According to PET-OMat-S (machine-learned potential), BiFeO3 (R3c) (+1% biaxial strain in the (0001) plane) (remark: not the ground state) has a mean atomic volume of 13.1 Å3/atom. Experiment gives unstrained BiFeO3 (R3c) a volume of 12.36 Å³/atom (296 K, diffraction).
At the DFT-PBE level, rhombohedral GaP (No. 166) shows a mean atomic volume of 21.5 Å3/atom. In experiments on GaP (F-43m), the volume is 20.24 Å³/atom (diffraction).
According to DFT-r2SCAN, hexagonal Pd8In3Sn (No. 187) (pressure: 8 GPa) has a mean atomic volume of 16.0 Å3/atom.
At the DFT-PBE level, hexagonal LiInO2 (No. 187) (under a pressure of 4 GPa, starting symmetry P3m1) shows a mean atomic volume of 12.3 Å3/atom.
At the DFT-PBE level, monoclinic ordered Ge2.5Si0.5N4 (No. 6) (+1.5% strain applied along the [010] axis) shows a mean atomic volume of 12.4 Å3/atom.
At the PET-OMat-S (machine-learned potential) level, CoNiCu (P3m1) (-1.5% biaxial strain in the (10-10) plane) shows a mean atomic volume of 10.9 Å3/atom.
At the DFT-PBE level, hexagonal WC (No. 186) shows a mean atomic volume of 12.7 Å3/atom. As measured, WC (P-6m2) has a volume of 10.38 Å³/atom (diffraction).
According to SevenNet-0 (machine-learned potential), A15 Cr3Si (pressure: 8 GPa) has a mean atomic volume of 11.1 Å3/atom. Experiment gives Cr3Si (Pm-3n) at ambient pressure a volume of 11.81 Å³/atom (diffraction).
At the DFT (LDA) level, Ga2NP (P-6m2) shows a mean atomic volume of 18.8 Å3/atom.
At the MACE-MPA-0 (machine-learned potential) level, monoclinic ZrO2 (No. 14) (+0.8% (010) biaxial strain) shows a mean atomic volume of 12.4 Å3/atom. In experiments on unstrained ZrO2 (P21/c), the volume is 11.70 Å³/atom (diffraction).
According to DFT (LDA), Ga2AlAs3 (Imm2) (+2% biaxial strain in the (001) plane) has a mean atomic volume of 22.7 Å3/atom.
At the DFT-PBEsol level, Ag2LiScI6 (Fm-3m) (at 6 GPa) shows a mean atomic volume of 28.8 Å3/atom.
At the DFT-r2SCAN level, hexagonal TaVC2 (No. 174) shows a mean atomic volume of 10.7 Å3/atom.
According to EAM (force field), orthorhombic Fe2PdNi9 (No. 65) has a mean atomic volume of 11.4 Å3/atom.
At the DFT-r2SCAN level, orthorhombic Ta3TiSi8 (No. 21) shows a mean atomic volume of 14.4 Å3/atom.
At the DFT-PBE level, cubic PtNi2Sn (No. 225) shows a mean atomic volume of 14.3 Å3/atom.
According to PBE+U, hexagonal EuNi3Ga2 (No. 191) has a mean atomic volume of 15.8 Å3/atom.
According to DFT-r2SCAN, zinc-blende AgI has a mean atomic volume of 35.6 Å3/atom. Experiment gives it a volume of 34.31 Å³/atom (diffraction).
At the PBEsol+D3(BJ) level, zinc-blende SiGe (F-43m) (at 2 GPa) shows a mean atomic volume of 20.3 Å3/atom.
According to PET-OMat-S (machine-learned potential), HfZrC2 (R-3m) has a mean atomic volume of 12.8 Å3/atom.
According to DFT-PBE, cubic Na3OI (No. 221) (-2.4% (001) biaxial strain) has a mean atomic volume of 20.6 Å3/atom.
At the PW91 level, monoclinic Ga4Al2PAs5 (No. 8) (+3% (100) biaxial strain) shows a mean atomic volume of 24.4 Å3/atom.
According to rev-vdW-DF2, hexagonal ordered W0.5Mo0.5Te2 (No. 187) has a mean atomic volume of 25.4 Å3/atom.
At the vdW-DF-cx level, Sb2S3 (R-3m) shows a mean atomic volume of 24.1 Å3/atom. Experimentally, Sb2S3 (Pnma) has a volume of 24.25 Å³/atom (diffraction).
At the PET-OMat-S+D3(BJ) (machine-learned potential) level, trigonal ordered W0.5Mo0.5STe (No. 156) shows a mean atomic volume of 20.7 Å3/atom.
According to DFT-PBE, orthorhombic ZrTi2N3 (No. 71) (-0.5% (010) biaxial strain) has a mean atomic volume of 10.4 Å3/atom.
According to PBE+D3(BJ), paraelectric PbBi2Nb2O9 has a mean atomic volume of 13.6 Å3/atom. As measured, PbBi2Nb2O9 (I4/mmm) has a volume of 13.78 Å³/atom (diffraction).
According to CHGNet 0.3.0 (machine-learned potential), CuAu-ordered In0.5Ga0.5Sb has a mean atomic volume of 33.2 Å3/atom.
According to MACE-MPA-0 (machine-learned potential), monoclinic NiPt3Ge2Si2 (No. 6) has a mean atomic volume of 15.3 Å3/atom.
According to EAM (force field), cubic Fe15Co (No. 221) has a mean atomic volume of 11.7 Å3/atom.
At the rigid-ion Morse (force field) level, monoclinic ordered ZrSi0.5Ge0.5O4 (No. 8) shows a mean atomic volume of 12.8 Å3/atom.
According to DFT-PBE, tetragonal Hf3GeO8 (No. 115) has a mean atomic volume of 11.1 Å3/atom.